Compound  Space group  Case  Functional  Remark  Result  lab value
Hf2ZrNbO8  Amm2  -  DFT-PBEsol  -  first-shell Hf bond distance (max.) 2.397 angstrom  -
trinickel boride  #62  -  SCAN  -  average DOS within approximately ±0.4 eV of the Fermi level 0.858 states/eV per atom  -
Cr1 Ga1 O3  #161  -  DFT-r2SCAN  -  orientationally averaged effective hole mass (harmonic average) 2.952 m_0; largest local magnetic moment (spin contribution) 2.906 μ_B  -
tantalum carbide  #216  under +6.75% shear between [001] and [110]  DFT-PBEsol  without LO-TO splitting  maximum zone-center phonon frequency (no LO-TO splitting) 642 cm⁻¹  -
Co4 Nb1 Ti1  #216  +1.5% equibiaxial strain in (001)  DFT-PBE  -  atomic volume 12.7 Å^3/atom  -
tantalum pentoxide  #8  -  HSE06@PBE  -  calculated VBM–CBM gap 4.99 eV  Ta2O5 (Amm2): band gap 4.0 eV (powder, diffuse reflectance)
N2 Nb1 Ta1  #44  +1.6% equibiaxial strain in (001)  DFT-PBEsol  -  average DOS within approximately ±0.2 eV of the Fermi level 0.058 states/eV per atom; strain-induced change in total energy 12.52 meV atom⁻¹; average in-plane stress (tensile positive) 11.82 GPa  -
PbSn3O4  -  sheet  DFT-PBEsol  -  calculated VBM–CBM gap 2.52 eV  -
F2 Mn1 O3 W1  #63  -  PBE+U  -  cell length a 3.760 angstrom; lattice parameter b 10.48 angstrom; cell parameter along the c axis 9.991 angstrom  -
L10 NiFe  P4/mmm  +1.5% uniaxial strain along [100], other dimensions held  LDA (VWN)  -  calculated VBM–CBM gap 0.00 eV  -
Al5 Ga1 P6  #157  -0.8% equibiaxial strain in (0001)  DFT-PBE  -  (0001) out-of-plane strain 0.378 %  -
Y2In2AlN5  R-3m  +3% biaxial strain in the (0001) plane, other dimensions held  PET-OMAD-S (machine-learned potential)  -  strain-induced change in total energy 28.05 meV atom⁻¹; average in-plane stress (tensile positive) 11.44 GPa  -
LaOI  P4/nmm  -  DFT-PBEsol  -  CBM effective mass 0.75 m_0  -
ZnCd2S2Se  P3m1  -  DFT-PBE  -  formation energy from the elements -0.66 eV atom⁻¹  -
Li2CdSiSe4  I-4  -  MACE-MPA-0 (machine-learned potential)  without LO-TO splitting  maximum zone-center phonon frequency (no LO-TO splitting) 370 cm⁻¹  -
O4 V1 W1  #65  ↑↓↑↓ spin stacking of (110) planes  vdW-DF2  -  calculated VBM–CBM gap 0.00 eV  -